First-principles data

1. rutile GeO2 (P42/mnm): r2SCAN meta-GGA unit cell dimension a 4.421 angstrom, unit-cell parameter c 2.888 angstrom; vs experiment: a = 4.396 Å (298 K, X-ray powder diffraction)
2. Sc- and P-codoped o-Hf0.5Zr0.5O2 (Pca2₁), Sc at 3.12% and P at 3.12% of the cation sublattice, stress-free, one quasi-random Hf15Zr15ScPO64 cell: DFT-LDA (remark: not checked against measurements) a-axis length 5.202 angstrom, b 4.993 angstrom, c lattice parameter 5.020 angstrom
3. zinc blende AlN with Ca on 16.7% of the cation sites and Ta on 8.33% of the cation sites, stress-free, one quasi-random Al36Ca8Ta4N48 cell: r2SCAN meta-GGA (remark: not checked against measurements) a-axis length 4.546 angstrom
4. column-ordered In-substituted AlN (16.7% of cations, whole columns along c) in the layered hexagonal structure with the buckling fixed at zero, stress-free, Al40In8N48 cell: r2SCAN meta-GGA (remark: not checked against measurements) a-axis length 3.356 angstrom, c lattice parameter 4.348 angstrom
5. Ca/Zr co-substituted wurtzite AlN with cation-site fractions of 8.33% Ca and 8.33% Zr, (0001) film at -3% biaxial strain, one quasi-random Al40Ca4Zr4N48 cell: DFT-LDA (remark: not checked against measurements) a-axis length 3.093 angstrom, c lattice parameter 5.129 angstrom
6. Be/Ge co-substituted wurtzite AlN with cation-site fractions of 16.7% Be and 16.7% Ge, stress-free, one quasi-random Al32Be8Ge8N48 cell: DFT-LDA (remark: not checked against measurements) a-axis length 3.048 angstrom, c lattice parameter 4.904 angstrom
7. Y-doped polar orthorhombic ZrO2 (Pca2₁) with Y on 18.8% of cation sites and charge-compensating vacancies on 4.69% of O sites, stress-free, one quasi-random Zr26Y6O61 cell: HSE06 hybrid DFT (remark: not checked against measurements; the polar phase is strongly distorted; a more distorted form of the stress-free polar phase is lower) a-axis length 5.243 angstrom, b 5.123 angstrom, c lattice parameter 5.160 angstrom
8. Cr-substituted AlN in the rocksalt structure (Cr cation-site fraction 16.7%), stress-free, one quasi-random Al40Cr8N48 cell: DFT-LDA (remark: not checked against measurements; an electronic state is unsure) a-axis length 4.025 angstrom
9. zinc blende ZnO with uncompensated vacancies on 4.17% of the O sites, stress-free, Zn48O46 cell: r2SCAN meta-GGA (remark: not checked against measurements) a-axis length 4.525 angstrom
10. wurtzite AlN with Zn on 12.5% of the cation sites and Ge on 12.5% of the cation sites, stress-free, one quasi-random Al36Zn6Ge6N48 cell: r²SCAN+rVV10 (remark: not checked against measurements) a-axis length 3.124 angstrom, c lattice parameter 5.037 angstrom
11. Sc-doped polar orthorhombic HfO2 (Pca2₁) with Sc on 6.25% of cation sites and charge-compensating vacancies on 1.56% of O sites, (001) film at +3% biaxial strain, one quasi-random Hf30Sc2O63 cell: r²SCAN+rVV10 (remark: not checked against measurements) a-axis length 5.381 angstrom, b 5.169 angstrom, c lattice parameter 4.975 angstrom
12. ZB Al0.75Sc0.25N containing 2.08% yttrium (cation basis), stress-free, one quasi-random Al35Sc12YN48 cell: DFT (PBEsol) (remark: not checked against measurements) a-axis length 4.512 angstrom